DFT results

GaAl5N6 (Cm), neutral Vac_{Al} (site 4 of 5), 36-atom simulation cell; PBE0@PBE; computed maximum gap around the Fermi energy: 2.578 eV; computed E_LUMO − E_HOMO: 1.286 eV; cell spin magnetic moment: 3 Bohr magnetons; largest single-site spin moment (m_max): 0.221 Bohr magnetons
PtNiGe2(100) surface (Pmn21), 7.2 Å thin film; vdW-DF-cx; electronic DOS in a window of about ±0.4 eV centered on the Fermi energy: 0.505 states/eV per atom
4H-Ag(0001) surface (P63/mmc), 11.7 Å thin film; DFT-r2SCAN; WF: 4.43 eV [measured: Ag (fcc polycrystalline, Fm-3m): work function = 4.4 eV (UPS)]
WMoN2 (P-6m2), +1% biaxial strain in the (0001) plane; DFT-PBE; a: 2.901 Å; length of lattice vector c: 5.732 Å
BaYAs(100) surface (I4/mmm), 8.9 Å thin film; DFT-PBE; electronic DOS in a window of about ±0.2 eV centered on the Fermi energy: 1.066 states/eV per atom
Ge2SiN4(010) surface (P21/m), 7.6 Å thin film; DFT-PBE; electron affinity: 4.96 eV
NaFeAs (P4/nmm), W substituting for Na, 1 in 8; WC (remark: doubtful: it includes the strain energy of another functional's geometry); energy of substitution: 2.32 eV
YB6 (Pm-3m), La_{Y}, 1/4 substitution; WC; electronic DOS in a window of about ±0.4 eV centered on the Fermi energy: 0.124 states/eV per atom
Cs6YSc2As3Se3 (P-62m); PET-OMAD-S (machine-learned potential); ΔEf: -0.65 eV per atom
GaAlAsBi(11-20) surface (R3m), 6.5 Å thin film; PBE+D3(BJ); E_surf: 0.61 J m⁻²
Mg6CdHgZn4O12 (P1); DFT-PBEsol; volume per atom: 12.6 A^3/atom
SnGe2(010) surface (Imm2), H-capped slab of thickness 12.8 Å; PET-OMat-S (machine-learned potential); surface formation energy with respect to the bulk and H2 molecules: 0.356 J m⁻²